According to rVV10, SnPb$_3$Se$_3$Te (Pm) has a density of 7.241 g/cm^3, an average distance from each atom to its closest neighbor of 3.050 Å, a lattice parameter along the a axis of 4.516 Å, a lattice parameter b of 4.455 Å, a unit-cell edge length c of 12.59 Å and a ∠(a, c) of the conventional cell of 90.41 °. According to DFT-PBEsol, Au$_3$Ag$_2$Cu$_2$In$_2$ (P3m1) has a near-Fermi-level density of states (DOS, window half-width ≈ 0.2 eV) of 0.274 states/eV per atom. According to DFT-PBEsol, VWCN (Pmm2) has a formation energy of -0.72 eV atom⁻¹. Experimentally, GeSe (Pnma) at ambient pressure has a volume of 22.91 Å³/atom (diffraction). At the WC level, rock-salt germanium(II) selenide (Fm-3m) (at p = 0.5 GPa) shows an average volume per atom of 21.4 A^3/atom. According to MACE-MPA-0 (machine-learned potential), NbVGa$_6$ (C2/m) has a formation energy of -0.22 eV atom⁻¹. At the DFT-PBEsol level, TaVSe$_5$ (I4mm) shows a lattice parameter along the a axis of 6.574 Å, a unit-cell edge length c of 11.72 Å, a density of 4.109 g/cm^3, an average distance from each atom to its closest neighbor of 2.333 Å, a shortest bond length from Ta to its first coordination sphere of 2.359 Å and a maximum first-shell Ta–neighbour separation r$_{max}$ of 2.456 Å. According to DFT-PBE, bütschliite K$_2$CaC$_2$O$_6$ (-1.5% (0001) biaxial strain) has an elastic strain energy of 2.752 meV per atom and an average in-plane stress (tensile positive) of -1.868 GPa. At the optB88-vdW level, Mo$_2$V$_2$S$_7$Se (P3m1) shows a computed E$_g$ of 0.00 eV.